Computed values

According to DFT (PBE), ordered W₀.₅Mo₀.₅O₃ in Cmcm (Cmcm-ordered, unlike-pair fraction 100%) has a volume of 14.5 Å³ per atom. At the DFT (PBE) level, HfZr4TiN6 in Cm (-1.2% biaxial strain in the (100) plane) shows a volume of 11.5 Å³ per atom. At the r²SCAN+D4 level, BiSbTe₃ in R3m shows a volume of 34.2 Å³ per atom. At the DFT (PBE) level, Ti₂VTa₂C₅ in R-3m shows a volume of 10.4 Å³ per atom. At the SevenNet-l3i5 (machine-learned potential) level, strontium hafnate (SrHfO₃) in Pnma shows a volume of 13.9 Å³ per atom. At the DFT (PBEsol) level, Y₂Ni₂BiSb in R3m shows a volume of 21.1 Å³ per atom. According to GFN1-xTB (tight binding), gray tin (tin) has a volume of 34.4 Å³ per atom. Experimentally, it has a volume of 34.19 Å³/atom (diffraction). According to SevenNet-0 (machine-learned potential), Sr₂HfRuO₆ in P4/mmm (pressure: 5 GPa) has a volume of 13.0 Å³ per atom. According to DFT (PBEsol), MgAg₂SiS₄ in I-4 has a volume of 21.1 Å³ per atom. At the rev-vdW-DF2 level, 2H-silicon carbide (B4-type starting model) shows a volume of 10.5 Å³ per atom. In experiments on it, the volume is 10.34 Å³/atom (diffraction). According to MACE-MPA-0 (machine-learned potential), Hf₂ZrNb₃N₆ in P3m1 (-1% (0001) biaxial strain) has a volume of 11.3 Å³ per atom. At the PET-OMat-S (machine-learned potential) level, TiWRh₂ in P4/mmm shows a volume of 14.9 Å³ per atom. According to DFT (PBEsol), CsYCdSe3 in Cmcm has a volume of 30.6 Å³ per atom. In experiments on CsYCdSe3 (Cmcm), the volume is 30.91 Å³/atom (153 K, diffraction). At the PET-OMat-S (machine-learned potential) level, CdMn₃S₄ in P-3m1 (pressure: 1.5 GPa) shows a volume of 16.8 Å³ per atom. At the DFT (PBE) level, In₂NP in P3m1 shows a volume of 21.0 Å³ per atom. According to rev-vdW-DF2, PtReS4 in P2/m has a volume of 18.0 Å³ per atom. According to PET-MAD-S 1.6 (machine-learned potential), PtCoO2 in R-3m (-2.25% biaxial strain in the (0001) plane) has a volume of 9.8 Å³ per atom. According to PBE+U, Nd3FeO6 in Cmc21 has a volume of 15.3 Å³ per atom. At the PET-MAD-S 1.6 (machine-learned potential) level, sodium bismuth sulfide (NaBiS₂) in R-3m shows a volume of 24.0 Å³ per atom. According to DFT-LDA, ordered InP₀.₂₅As₀.₅Sb₀.₂₅ in R3m has a volume of 28.4 Å³ per atom. At the r2SCAN meta-GGA level, Pt2Si in P-62m (+1.2% uniaxial strain along [0001]) shows a volume of 14.6 Å³ per atom. Experiment gives unstrained Pt2Si (I4/mmm) a volume of 15.49 Å³/atom (diffraction). According to MACE-MPA-0+D3(BJ) (machine-learned potential), GaAl₂BN₄ in Amm2 has a volume of 12.8 Å³ per atom. At the DFT-LDA level, Pb₂TiSnO₆ in P4mm (uniaxial [110] strain of -2%) (remark: doubtful: it relaxed to a cell whose proportions differ from the given one's by over 8%) shows a volume of 13.0 Å³ per atom. At the DFT (PBEsol) level, BaAgAs in P6₃/mmc shows a volume of 26.7 Å³ per atom. When BaAgAs (P63/mmc) is measured, the volume is 27.32 Å³/atom (diffraction).